Q: What does r2SCAN0 give for tetragonal silver gallium disulfide?
A: The θD is 260 K.
In experiments on AgGaS2 (I-42d), the Debye temperature is 255 K (T → 0 K).

Q: What does HSEsol give for LaTe3 (Cmcm)?
A: The θD is 194 K.
Experimentally, it has a Debye temperature of 180 K (from the low-temperature heat capacity, on a single crystal).

Task: estimate the HSE06+D3 result for A15 Nb3Ir.
Answer: θD 437 K
In the lab, it shows a Debye temperature of 409 K (A15).

Task: estimate the PBE0 result for LaPd2As2 (I4/mmm).
Answer: θD 287 K
Experimentally, LaPd2As2 (I4/mmm) has a Debye temperature of 261 K (ThCr2Si2 type, collapsed tetragonal, calorimetric).